DFT results

According to MACE-MPA-0+D3(BJ) (machine-learned potential), CdZn3Se2Te2 (Pm) has a volume of 26.9 Å³/atom.
According to PBE+D3(BJ), BiNbBr$_{8}$ (C2/m) (+0.75% (001) biaxial strain) has a volume of 32.5 Å³/atom.
At the DFT (LDA) level, ordered CdSe$_{0.75}$S$_{0.25}$ (Pm-3m) (+2% (001) biaxial strain) shows a volume of 21.9 Å³/atom.
According to DFT-PBEsol, Cu$_{3}$Zn (Pmmm) has a volume of 11.9 Å³/atom.
At the MACE-MPA-0 (machine-learned potential) level, W$_{2}$RuAl$_{5}$ (P4/mmm) shows a volume of 14.8 Å³/atom.
According to DFT (LDA), cubic K$_{2}$SiF$_{6}$ has a volume of 13.1 Å³/atom. When K2SiF6 (Fm-3m) is measured, the volume is 14.95 Å³/atom (298 K, diffraction).
At the MACE-MPA-0 (machine-learned potential) level, Mn3Co3Pt2 (P4mm) (-1% biaxial strain in the (001) plane) (remark: not the ground state) shows a volume of 13.0 Å³/atom.
According to PET-OMat-S+D3(BJ) (machine-learned potential), GaTaCl$_{8}$ (P2) has a volume of 28.2 Å³/atom.